First-principles data

According to PBE+D2, Mg<sub>2</sub>CdZnS<sub>4</sub> (P4mm) has a volume of 17.8 Å³ per atom.
According to PBE0, Ca3Ti2SnO9 (Amm2) has a calculated smallest direct gap of 5.347 eV.
According to rev-vdW-DF2, NiZnPBr (R3m) has a density of 5.741 g/cm³, a mean distance to the nearest neighbour of 2.460 Å, a lattice constant a of 3.468 Å, a lattice constant c of 19.58 Å and a mean distance from the Ni site to its 9 nearest neighbours of 2.800 Å.
According to PBEsol, CdZnS2 (P3m1) has a hole mass (harmonic mean over directions) of 0.383 m_e, a shear modulus (Hill average) of 23.18 GPa, a Young's modulus (Hill average) of 62.38 GPa, an elastic constant C11 of 95.45 GPa and an elastic constant C12 of 52.04 GPa.
At the SevenNet-0 (machine-learned potential) level, Ti<sub>5</sub>S<sub>8</sub> (C2/m) (biaxially strained by +1.2% in the (001) plane) shows a volume of 18.5 Å³ per atom.
According to PBEsol, C3Si5 (R3m) has a density of states within about 0.2 eV of the Fermi level of 0.171 states/eV per atom.
According to r²SCAN+rVV10, K5Sr2Bi3 (I4/mmm) has a calculated band gap of 0.39 eV.
According to CHGNet 0.3.0 (machine-learned potential), Pb2HfNbO6 (P4/mmm, tetragonal) (sheared by +4.5% between the [110] and [001] axes) has an energy relative to the unstrained cell of 2.701 meV/atom and a shear stress of 1.543 GPa.
According to LDA, PdCuCoSn (P3m1) has a mean Fermi velocity of 1.662 10⁵ m/s.
According to LDA, ordered In<sub>0.5</sub>Al<sub>0.5</sub>Sb (P-4m2) (+4.5% [001]/[110] shear strain) has a lowest optical phonon at the zone centre (negative if imaginary) of 47.60 cm⁻¹.
According to MACE-MPA-0 (machine-learned potential), HfZrN<sub>2</sub>O (Cm) (biaxially strained by +1.5% in the (010) plane) has a volume of 12.5 Å³ per atom.
According to PBE+D3(BJ), GePtS<sub>2</sub>Se<sub>2</sub> (P3m1) (biaxially strained by -1.5% in the (0001) plane) (remark: doubtful: the average over energy may be far from the value at the Fermi level itself, and can even change the other way) has a density of states within about 0.4 eV of the Fermi level of 0.178 states/eV per atom.
According to PBEsol, PtPd<sub>3</sub>Ni<sub>2</sub>Si<sub>3</sub> (Amm2) (ε_[001] = -1%, uniaxial) has a density of states within about 0.2 eV of the Fermi level of 0.216 states/eV per atom, an energy relative to the unstrained cell of 0.738 meV/atom and a uniaxial stress, positive in tension of -1.585 GPa.
According to r2SCAN, zirconium mononitride (P6<sub>3</sub>/mmc) has a density of states within about 0.2 eV of the Fermi level of 0.327 states/eV per atom.
At the PBE level, ScBiAl<sub>2</sub>O<sub>6</sub> (R3) shows a lattice constant a of 5.273 Å, a lattice constant c of 13.37 Å, a density of 6.251 g/cm³, a mean distance to the nearest neighbour of 1.972 Å, a shortest distance from O to its first shell of neighbours of 1.886 Å and a longest distance from O to its first shell of neighbours of 2.347 Å.
At the HSE06@PBE level, Bi<sub>2</sub>GaInS<sub>6</sub> (P-6m2) (ε_[0001] = +3%, uniaxial) shows a calculated smallest direct gap of 1.656 eV.
According to PBEsol, Pt2ZnAg (P4/mmm) (-3% biaxial strain in the (001) plane) (remark: doubtful) has a density of states within about 0.2 eV of the Fermi level of 0.544 states/eV per atom, a mean Fermi velocity of 4.993 10⁵ m/s and an energy relative to the unstrained cell of 18.53 meV/atom.
According to PBEsol, Fe<sub>3</sub>CoPt<sub>4</sub> (C2/m) has a net magnetic moment of 1.54 μB per atom.
According to PBEsol, TiCo<sub>2</sub>Al (P4/mmm) (-4.5% [001] uniaxial strain, lateral dimensions fixed) (remark: doubtful) has an energy relative to the unstrained cell of 23.70 meV/atom.
According to PBEsol, MgZn3O4 (P-43m) (+3% uniaxial strain along [001]) has a calculated smallest direct gap of 1.230 eV. In experiments on Mg0.25Zn0.75O (alloy, wurtzite, P63mc), the band gap is 3.8 eV (film, 300 K, optical absorption).
According to PBE, TiVSi<sub>2</sub> (Pmmm) (+2.4% [100]/[010] shear strain) has a density of states within about 0.2 eV of the Fermi level of 0.725 states/eV per atom, a mean Fermi velocity of 3.720 10⁵ m/s, an energy relative to the unstrained cell of 4.193 meV/atom and a shear stress of 4.084 GPa.
According to PBEsol, TiOsP (P-62m) has a density of states within about 0.2 eV of the Fermi level of 0.719 states/eV per atom.
According to GFN1-xTB (tight binding), InGa<sub>2</sub>As<sub>3</sub> (I-4m2) (biaxially strained by +1.6% in the (001) plane) (remark: without LO-TO splitting) has a highest zone-center phonon frequency of 230 cm⁻¹.
According to PBEsol, wurtzite zinc(II) sulfide (P6<sub>3</sub>mc) (initial structure: wurtzite) has a density of 4.212 g/cm³, a mean distance to the nearest neighbour of 2.318 Å, a lattice constant a of 3.781 Å, a lattice constant c of 6.207 Å and a shortest distance from Zn to another atom of 2.318 Å. Experimentally, it has a density of 4.09 g/cm³ (wurtzite 2H, X-ray density) and a = 3.819, c = 6.246 Å (wurtzite).